At the r2SCAN shifted to the HSE06 gap level, Ag3IF2 in C2/m, no. 12 shows a refractive index at long wavelengths of 2.09, an electronic permittivity of 4.35, a refractive index at 589 nm of 2.26, a birefringence at long wavelengths of 0.100, a birefringence at 589 nm of 0.095 and an onset of direct absorption at 1 per μm of 2.24 eV.
According to r2SCAN+rVV10 shifted to the HSE06 gap, Cs2(O2)Cl in C2/m, no. 12 has a refractive index at long wavelengths of 1.63, an electronic permittivity of 2.67, a refractive index at 589 nm of 1.65, a birefringence at long wavelengths of 0.086, a birefringence at 589 nm of 0.090 and an onset of direct absorption at 1 per μm of 2.71 eV.
At the r2SCAN+rVV10 shifted to the HSE06 gap level, BaCaHgP2 in Cmc2_1, no. 36 shows a refractive index at long wavelengths of 3.15, an electronic permittivity of 9.92, a refractive index at 589 nm of 3.78, a birefringence at long wavelengths of 0.137, a birefringence at 589 nm of 0.315 and an onset of direct absorption at 1 per μm of 1.42 eV.
According to r2SCAN shifted to the HSE06 gap, Na4IrO5 in I4, no. 79 has a refractive index at long wavelengths of 2.15, an electronic permittivity of 4.62, a refractive index at 589 nm of 2.49, a birefringence at long wavelengths of 0.296, a birefringence at 589 nm of 0.561 and an onset of direct absorption at 1 per μm of 2.16 eV.
According to r2SCAN shifted to the HSE06 gap, K2GaB5O10·4H2O in C222_1, no. 20 has a refractive index at long wavelengths of 1.50, an electronic permittivity of 2.24, a refractive index at 589 nm of 1.51, a birefringence at long wavelengths of 0.030, a birefringence at 589 nm of 0.031 and a Abbe number of 78.
At the r2SCAN shifted to the HSE06 gap level, CsPbPO4 in Pnma, no. 62 shows a refractive index at long wavelengths of 1.80, an electronic permittivity of 3.23, a refractive index at 589 nm of 1.83, a birefringence at long wavelengths of 0.018, a birefringence at 589 nm of 0.020 and a Abbe number of 36.
According to r2SCAN+rVV10 shifted to the HSE06 gap, K3Pr2PmSe6 in C2/m has a refractive index at long wavelengths of 2.29, an electronic permittivity of 5.26, a refractive index at 589 nm of 2.46, a birefringence at long wavelengths of 0.140, a birefringence at 589 nm of 0.195 and a Abbe number of 9.5.
According to r2SCAN+rVV10 shifted to the HSE06 gap, CsKNbSeS2 in P-1 has a refractive index at long wavelengths of 2.13, an electronic permittivity of 4.56, a refractive index at 589 nm of 2.32, a birefringence at long wavelengths of 0.243, a birefringence at 589 nm of 0.304 and an onset of direct absorption at 1 per μm of 2.06 eV.
At the r2SCAN+rVV10 shifted to the HSE06 gap level, ordered CdSe0.25S0.75 in Pmn2_1, no. 31 shows a refractive index at long wavelengths of 2.33, an electronic permittivity of 5.43, a refractive index at 589 nm of 2.62, a birefringence at long wavelengths of 0.011, a birefringence at 589 nm of 0.020 and an onset of direct absorption at 1 per μm of 2.08 eV. In experiments on CdSe0.25S0.75 (alloy, P63mc), the refractive index is 2.32 (film, transmission).
At the r2SCAN shifted to the HSE06 gap level, Bi2CmO4Br in P4/mmm, no. 123 shows a refractive index at long wavelengths of 2.26, an electronic permittivity of 5.13, a refractive index at 589 nm of 2.35, a birefringence at long wavelengths of 0.100, a birefringence at 589 nm of 0.105 and an onset of direct absorption at 1 per μm of 3.58 eV.
According to r2SCAN shifted to the HSE06 gap + SOC, Sr3PtSb2 in Pnma, no. 62 has a refractive index at long wavelengths of 3.62, an electronic permittivity of 13.1, a refractive index at 589 nm of 3.91, a birefringence at long wavelengths of 0.543, a birefringence at 589 nm of 0.188 and an onset of direct absorption at 1 per μm of 0.56 eV.
At the r2SCAN+rVV10 shifted to the HSE06 gap level, Ag2GeTeS2 in Imm2, no. 44 shows a refractive index at long wavelengths of 2.90, an electronic permittivity of 8.42, a refractive index at 589 nm of 3.25, a birefringence at long wavelengths of 0.256, a birefringence at 589 nm of 0.572 and an onset of direct absorption at 1 per μm of 1.03 eV.
According to r2SCAN+rVV10 shifted to the HSE06 gap, NaNbTe2 in P6_3/mmc, no. 194 has a refractive index at long wavelengths of 3.65, an electronic permittivity of 13.3, a refractive index at 589 nm of 3.29, a birefringence at long wavelengths of 0.852, a birefringence at 589 nm of 0.401 and an onset of direct absorption at 1 per μm of 1.17 eV.
According to r2SCAN+rVV10 shifted to the HSE06 gap, C4H10N4S2 in P21/c has a refractive index at long wavelengths of 1.76, an electronic permittivity of 3.11, a refractive index at 589 nm of 1.80, a birefringence at long wavelengths of 0.286, a birefringence at 589 nm of 0.318 and a Abbe number of 29.
At the r2SCAN+rVV10 shifted to the HSE06 gap level, C5H5AgClN5O4 in P-1, no. 2 shows a refractive index at long wavelengths of 1.81, an electronic permittivity of 3.27, a refractive index at 589 nm of 1.85, a birefringence at long wavelengths of 0.363, a birefringence at 589 nm of 0.412 and a Abbe number of 25.
According to r2SCAN shifted to the HSE06 gap, LiCu3HfS4 in P-43m, no. 215 has a refractive index at long wavelengths of 2.38, an electronic permittivity of 5.67, a refractive index at 589 nm of 2.51, a Abbe number of 14, an onset of direct absorption at 1 per μm of 3.27 eV and a theoretical onset above band gap of 0.11 eV.